Computed values

HSE06 run on InOF (space group Fddd) finished: electronic permittivity = 3.29, refractive index = 1.81, birefringence = 0.028, reflectance below the gap = 0.084, electronic polarisability = 3.91 Å³ per formula unit
r2SCAN and r2SCAN+rVV10 run on hexagonal CsCdCl3 (space group P6_3/mmc) finished: electronic permittivity = 3.09, ionic permittivity = 5.37, refractive index = 1.76, birefringence = 0.014, reflectance below the gap = 0.076, electronic polarisability = 14.2 Å³ per formula unit [measured: refractive index 1.737 (at 589 nm, in the basal plane, grain immersion in white light)]
r²SCAN run on tolovkite (IrSbS) finished: electronic permittivity = 14.5, ionic permittivity = 4.24, refractive index = 3.81, birefringence = 0.000, reflectance below the gap = 0.342, electronic polarisability = 10.9 Å³ per formula unit
r2SCAN and HSE06 run on AgAuF5 (space group P-1) finished: electronic permittivity = 3.48, ionic permittivity = 2.03, refractive index = 1.86, birefringence = 0.595, reflectance below the gap = 0.091, electronic polarisability = 11.6 Å³ per formula unit
r2SCAN and r2SCAN+rVV10 run on Cd4Te3Se (space group P-43m) finished: electronic permittivity = 7.32, ionic permittivity = 3.13, refractive index = 2.71, birefringence = 0.000, reflectance below the gap = 0.212, electronic polarisability = 42.7 Å³ per formula unit
r²SCAN run on PbZrO3 (space group I4/mcm) (remark: has imaginary modes) finished: electronic permittivity = 6.03, refractive index = 2.45, birefringence = 0.046, reflectance below the gap = 0.177, electronic polarisability = 10.6 Å³ per formula unit, highest polar longitudinal frequency = 670 cm-1 [measured: PbZrO3 (Pbam): electronic permittivity 4.8, refractive index 2.18 (at 589 nm, middle principal value)]
HSE06 run on AlSbO4 (space group Cmmm) finished: electronic permittivity = 3.58, refractive index = 1.89, birefringence = 0.134, reflectance below the gap = 0.095, electronic polarisability = 6.75 Å³ per formula unit
HSE06 run on weberite-type La3TaO7 finished: electronic permittivity = 4.19, refractive index = 2.05, birefringence = 0.021, reflectance below the gap = 0.118, electronic polarisability = 20.3 Å³ per formula unit